Simulation summary

crystal & space group & system & method & remark & result & observed \\
\hline
orthorhombic ordered Na$_{0.5}$Li$_{0.5}$AlS$_{2}$ & C222$_{1}$ & - & optB88-vdW & - & heat of formation -1.5 eV per atom & - \\
trigonal LaYO$_{3}$ & P3m1 & uniaxial strain ε = -0.75% along [0001] & SCAN & - & electron band mass 1.00 m0 & - \\
Sr2AlNbO6 & P4/mmm & +1.5% uniaxial strain along [100] & mBJ & doubtful & electron band mass 0.52 m0 & - \\
1T-HfSe2 & P-3m1 & - & LDA & doubtful: the gap is so narrow that the bands may be crossed or inverted & calculated smallest direct gap 1.197 eV & smallest direct gap 2.02 eV (1T, reflectivity) \\
cubic ZnSO$_{4}$ & F-43m & at 6 gigapascals & PBEsol & - & mean atomic volume 18 A^3/atom & ZnSO4 (Pnma) at ambient pressure: volume 11.55 Å³/atom (diffraction) \\
orthorhombic ordered Ta$_{5}$Ge$_{1.5}$Si$_{1.5}$ & Fmm2 & uniaxial strain ε = +2.4% along [100] & PBE & - & density of states within about 0.4 eV of the Fermi energy 0.381 states/eV per atom; elastic strain energy 7.572 meV per atom; σ$_{uniaxial}$ (tensile > 0) 6.412 GPa & - \\
double perovskite Ba$_{2}$CaTeO$_{6}$ & - & - & PBEsol & - & Voigt-Reuss-Hill Poisson ratio ν$_{VRH}$ 0.248; polycrystalline longitudinal elastic wave velocity v$_{l}$ 5.891 km/s; polycrystalline shear wave velocity 3.410 km/s; θ$_{D}$ from elastic constants 458.9 K & - \\
monoclinic CaMgZn$_{4}$As$_{4}$ & P2/m & -3.6% (001) biaxial strain & PBEsol+D3(BJ) & - & minimum optical phonon frequency ω$_{min}$ at the Γ point (imaginary modes negative) 57.31 cm-1 & - \\
cubic Li$_{3}$Cd & Fm-3m & - & PBEsol & - & density of states within about 0.2 eV of the Fermi energy 0.442 states/eV per atom; Fermi velocity averaged over the Fermi surface 7.856 10⁵ m/s; G$_{VRH}$ 9.31 GPa; E$_{VRH}$ 24.77 GPa; stiffness matrix element C11 27.54 GPa; stiffness matrix element C12 22.79 GPa & - \\
hexagonal ordered CrP$_{0.5}$Sb$_{0.5}$ & P-6m2 & - & r2SCAN+rVV10 & not the ground state & density of states within about 0.2 eV of the Fermi energy 0.395 states/eV per atom; Fermi velocity averaged over the Fermi surface 4.835 10⁵ m/s; near-E$_{F}$ spin polarization 16.03 %; max. atomic spin moment m$_{s}$ 3.154 Bohr magnetons & - \\
tetragonal NaO$_{3}$ & I4/mcm & - & SevenNet-l3i5 (machine-learned potential) & - & mean atomic volume 13 A^3/atom & NaO3 (Imm2): volume 13.33 Å³/atom (diffraction) \\
monoclinic ordered AlAs$_{0.875}$Sb$_{0.125}$ & Pm & uniaxial strain ε = -1.2% along [010] & PBEsol & - & mean atomic volume 24 A^3/atom & - \\